{"compound": "orthorhombic MnOBr", "space_group": "#59", "method": "LDA", "average volume per atom [Å³ per atom]": 16.8}
{"compound": "MoSi2-type Cr2Al", "system": "at 4 GPa", "method": "PBEsol", "average volume per atom [Å³ per atom]": 12.0}
{"compound": "orthorhombic IrCuAl2", "space_group": "#67", "method": "r2SCAN+D3(BJ)", "average volume per atom [Å³ per atom]": 13.1}
{"compound": "GeF4", "space_group": "Fdd2", "method": "PBEsol+D3", "remark": "doubtful: it relaxed to a cell whose proportions differ from the given one's by over 8%", "average volume per atom [Å³ per atom]": 15.2, "expt.": "GeF4 (I-43m): volume = 16.50 Å³/atom (diffraction)"}
{"compound": "tetragonal bismuth oxyselenide", "space_group": "#139", "method": "PBEsol", "average volume per atom [Å³ per atom]": 18.2, "expt.": "volume = 18.49 Å³/atom (diffraction)"}
{"compound": "hexagonal NaBaAs", "space_group": "#189", "method": "SevenNet-0 (machine-learned potential)", "average volume per atom [Å³ per atom]": 31.1}
{"compound": "Hf2VMoN2", "space_group": "Amm2", "method": "PBEsol", "average volume per atom [Å³ per atom]": 13.1}
{"compound": "tetragonal SrCuAs", "space_group": "#129", "method": "r2SCAN", "average volume per atom [Å³ per atom]": 22.0}